HfWO₅ (space group C2), (100) biaxial strain, ε = +2.4% by r²SCAN -> V/N 13 A^3/atom
LaLuB₆C₆ (space group R3m) by PET-OMat-S (machine-learned potential) (remark: doubtful: it relaxed to a cell whose proportions differ from the given one's by over 8%) -> V/N 10 A^3/atom
ZnAuAlO4 (space group R3m), at 4 GPa by PET-OMat-S (machine-learned potential) -> V/N 11 A^3/atom
AgCdC₁₂ (space group P6/mmm) by GGA-PBE -> V/N 16 A^3/atom
Zr2NbC3 (space group P-3m1) by MACE-MPA-0 (machine-learned potential) -> V/N 13 A^3/atom
Sr₂PdZnSi₆ (space group Cm), at 5 GPa by GGA-PBE -> V/N 18 A^3/atom
Bi2Te2Se (space group R3m), -0.8% uniaxial strain along [1-100] by PBE+D3(BJ) -> V/N 32 A^3/atom
ordered AlAs₀.₅Sb₀.₅ (space group R3m), +1% strain applied along the [112̄0] axis by GGA-PBE -> V/N 27 A^3/atom
SnSiO4 (space group P21), +2% biaxial strain in the (001) plane by GGA-PBE -> V/N 19 A^3/atom
W (tungsten) by LDA -> V/N 15 A^3/atom; vs expt.: volume = 15.85 Å³/atom (diffraction)
Sb₂Al₃P₂As₃ (space group R3m) by MACE-MPA-0 (machine-learned potential) -> V/N 26 A^3/atom
RuPtGeSi (space group P2₁) by PET-OMat-S (machine-learned potential) -> V/N 15 A^3/atom
Mo3WSe8 (space group Pmm2), +0.75% biaxial strain in the (010) plane by PBE+D3(BJ) -> V/N 20 A^3/atom
Sb2S2Te (space group I4/mmm) by r²SCAN -> V/N 26 A^3/atom
LaYGa₂O₆ (space group P4/mmm) by PET-OMat-S (machine-learned potential) -> V/N 12 A^3/atom
CoNi₃ (space group Cmmm), (001) biaxial strain, ε = +2% by MEAM (force field) -> V/N 11 A^3/atom
Pb₂Cd₂SnTe₅ (space group R3m) by r²SCAN -> V/N 32 A^3/atom
CsMn₂F₆ (space group Fd3̄m) by PBE+U -> V/N 17 A^3/atom
Ga (space group Cmce), -1% uniaxial strain along [010] by LDA -> V/N 19 A^3/atom; vs expt.: unstrained Ga (Cmce): volume = 19.47 Å³/atom (diffraction)
InGaAsSb (space group Pmm2) by BLYP -> V/N 32 A^3/atom
B2 CoFe by MACE-MPA-0 (machine-learned potential) -> V/N 12 A^3/atom; vs expt.: volume = 11.66 Å³/atom (diffraction)
CuIn₃As₂Se₂ (space group P4̄m2), -3% strain applied along the [110] axis by PET-MAD-S 1.6 (machine-learned potential) -> V/N 26 A^3/atom
LaBiAl₂O₆ (space group P4/mmm) by MACE-MPA-0 (machine-learned potential) -> V/N 11 A^3/atom
ordered W₀.₇₅Mo₀.₂₅S₂ (space group Imm2), -1% strain applied along the [100] axis by PBE+D3(BJ) -> V/N 17 A^3/atom